First-principles data

Formula	Space group	Theory	Result	experimental value
orthorhombic Zn5Ga12O2N14	Imm2, #44	QSGW with the vertex	bandgap E_g (QSGW + vertex) 3.20 eV	-
hexagonal LiBeSb	P6_3mc, #186	QSGW with the vertex	bandgap E_g (QSGW + vertex) 1.55 eV; E_g^dir (QSGW + vertex) 2.00 eV	-
tetragonal HfGe2O6	P4_2/mnm, #136	QSGW with the vertex	bandgap E_g (QSGW + vertex) 5.91 eV; E_g^dir (QSGW + vertex) 5.91 eV	-
orthorhombic YIrSeS2	Pnma, #62	QSGW with the vertex	bandgap E_g (QSGW + vertex) 1.90 eV; E_g^dir (QSGW + vertex) 1.99 eV	-
cubic LiBiS2	Fd-3m, #227	QSGW with the vertex	bandgap E_g (QSGW + vertex) 2.68 eV; E_g^dir (QSGW + vertex) 2.84 eV	-
Ca2Ga2O5	Ima2	QSGW with the vertex	bandgap E_g (QSGW + vertex) 6.02 eV; E_g^dir (QSGW + vertex) 6.02 eV	-
cubic ZrNH	F-43m, #216	QSGW with the vertex	bandgap E_g (QSGW + vertex) 2.80 eV; E_g^dir (QSGW + vertex) 3.02 eV	-
orthorhombic SiC	Pnnm, #58	QSGW with the vertex	bandgap E_g (QSGW + vertex) 3.95 eV; E_g^dir (QSGW + vertex) 4.45 eV	SiC (3C, F-43m): smallest direct gap 6.0 eV (298 K); SiC (phase not stated): band gap 3.23 eV (one of several polytypes)
wurtzite InAs	P63mc	QSGW with the vertex	bandgap E_g (QSGW + vertex) 0.54 eV; E_g^dir (QSGW + vertex) 0.54 eV	InAs (wurtzite, P63mc): band gap 0.44 eV (nanostructure, 300 K, polarized photocurrent spectroscopy), band gap 0.48 eV (nanostructure, 10 K, polarized photocurrent spectroscopy)
Li2CdBr4	Cmmm	QSGW with the vertex	bandgap E_g (QSGW + vertex) 5.75 eV; E_g^dir (QSGW + vertex) 5.78 eV	-
monoclinic GeSi2As3	Cm, #8	QSGW with the vertex	bandgap E_g (QSGW + vertex) 0.94 eV; E_g^dir (QSGW + vertex) 1.36 eV	-
tetragonal Zn3BeSe4	I-42m, #121	QSGW with the vertex	bandgap E_g (QSGW + vertex) 3.63 eV; E_g^dir (QSGW + vertex) 3.63 eV	-
monoclinic GeSiB5	C2, #5	QSGW with the vertex	bandgap E_g (QSGW + vertex) 2.23 eV; E_g^dir (QSGW + vertex) 2.89 eV	-